{"compound": "Lu2O2S", "space_group": "P-3m1, No. 164", "method": "DFT-HSE06", "calculated lowest direct bandgap [eV]": 4.26, "calculated Eg^SOC [eV]": 4.13, "experiment": "band gap = 4.48 eV (powder, diffuse reflectance), optical gap = 4.48 eV (at an unstated temperature, by diffuse reflectance, on a powder)"}
{"compound": "Al5Hg2Rb8Te16V", "space_group": "P-42m, No. 111", "method": "r2SCAN+rVV10", "ρ_calc [g/cm3]": 5.04, "decomposition energy ΔEd (compound minus competing phases) [meV atom⁻¹]": 44, "cohesive energy [eV per atom]": 3.08}
{"compound": "GeO6TiV", "space_group": "P4_2nm, No. 102", "method": "r2SCAN+U", "η_OER [V]": 0.71, "reaction free energy of the OH* → O* step [eV]": 1.94, "OH* binding free energy ΔG_OH [eV]": 0.52, "distance of the descriptor ΔG(*O) − ΔG(*OH) from 1.6 eV [eV]": 0.34}
{"compound": "Ga4O16V7", "space_group": "R-3m, No. 166", "method": "DFT-r2SCAN", "remark": "the magnetic order is undecided", "magnetic moment per atom [μB per atom]": 0.00}
{"compound": "Br9In4K5", "space_group": "I4/mmm, No. 139", "method": "r2SCAN+rVV10", "calculated Eg [eV]": 1.70}
{"compound": "AlMn9", "space_group": "P4/mmm, No. 123", "method": "DFT-r2SCAN", "volume [Å^3/atom]": 14.8}
{"compound": "Na2Ba3Sr3Ca2B6N12", "space_group": "R-3m", "method": "DFT-HSE06", "volume [Å^3/atom]": 15.6}
{"compound": "BaLiS3Y", "space_group": "Cmcm, No. 63", "method": "DFT-r2SCAN", "shear modulus of elasticity [GPa]": 29, "modulus of elasticity in tension [GPa]": 74}
{"compound": "F3Fe7O9", "space_group": "R3, No. 146", "method": "r2SCAN+U", "bulk modulus [GPa]": 144}
{"compound": "ordered Hg0.25Zn0.75Te", "space_group": "Pmn2_1, No. 31", "method": "r2SCAN+rVV10", "ρ_calc [g/cm3]": 6.36, "decomposition energy ΔEd (compound minus competing phases) [meV atom⁻¹]": 9, "cohesive energy [eV per atom]": 2.39}
{"compound": "Cu16Gd7O32Ta", "space_group": "P1, No. 1", "method": "r2SCAN+U", "shear modulus of elasticity [GPa]": 61, "modulus of elasticity in tension [GPa]": 160}
{"compound": "Li2O6TeZr", "space_group": "R3, No. 146", "system": "(01-15) surface plane", "method": "DFT-r2SCAN", "remark": "may be polar", "specific surface energy [J m-2]": 1.56}
{"compound": "tri-α-PbO2-type O6Ta2Zn", "method": "G0W0@r2SCAN (with r2SCAN's spin-orbit coupling added)", "calculated minimum direct band gap (G0W0+SOC) [eV]": 6.06, "calculated difference between the direct and fundamental band gaps (G0W0+SOC) [eV]": 0.12}
{"compound": "BaPdPt2", "space_group": "Cm", "method": "DFT-r2SCAN", "volume [Å^3/atom]": 20.2}
{"compound": "La2Pa", "space_group": "I4/mmm", "method": "r2SCAN+rVV10", "magnetic moment per atom [μB per atom]": 0.00}
{"compound": "ReN2H", "space_group": "Pmn21", "method": "DFT-HSE06", "calculated Eg [eV]": 0.41}